DFT results

compound & space group & functional & average volume per atom [A^3/atom] & experiment \\
\hline
intermetallic Y$_3$Ru$_4$Bi & C2/m & PET-OMat-S (machine-learned potential) & 19.3 & - \\
intermetallic YPd$_6$Zn$_5$ & Cmmm & DFT (r2SCAN) & 15.1 & - \\
intermetallic Co$_6$PdPt$_3$Ni$_6$ & Fmm2 & DFT (r2SCAN) & 12.0 & - \\
B$_2$NP & P$\bar{4}$m2 & DFT (PBEsol) & 8.5 & - \\
intermetallic AgAl$_7$ & R$\bar{3}$m & DFT (PBEsol) & 16.2 & - \\
intermetallic Ba$_2$Au$_6$Tl$_5$In & Pm & DFT (PBEsol) & 25.0 & - \\
zirconium molybdenum boride ZrMo$_2$B$_4$ & Immm & DFT (PBEsol) & 10.1 & - \\
cobalt niobium germanide CoNbGe$_2$ & P4/nmm & r²SCAN+rVV10 & 14.6 & - \\
Pb4CdS5 & I4/m & PET-MAD-S 1.6 (machine-learned potential) & 25.5 & - \\
ZnHg$_7$Se$_4$Te$_4$ & P3m1 & PET-OMAD-S+D3(BJ) (machine-learned potential) & 29.6 & - \\
Sr$_5$Sb$_4$O$_{15}$ & P$\bar{3}$m1 & DFT (PBEsol) & 13.3 & - \\
Y$_6$PSb$_5$ & C2/m & PET-OMat-S (machine-learned potential) & 28.6 & - \\
hafnium(IV) selenide (HfSe$_2$) & Pca2$_1$ & PET-OMAD-S (machine-learned potential) & 22.1 & - \\
copper germanium sulphide (Cu$_2$GeS$_3$) & Fdd2 & PET-OMAD-S (machine-learned potential) & 17.9 & - \\
CdZnSiGeAs$_4$ & I$\bar{4}$ & vdW-DF3-opt2 & 23.7 & - \\
copper (Cu) & R$\bar{3}$m & DFT (r2SCAN) & 11.4 & Cu (Fm-3m): volume = 11.79 Å³/atom (293 K, diffraction) \\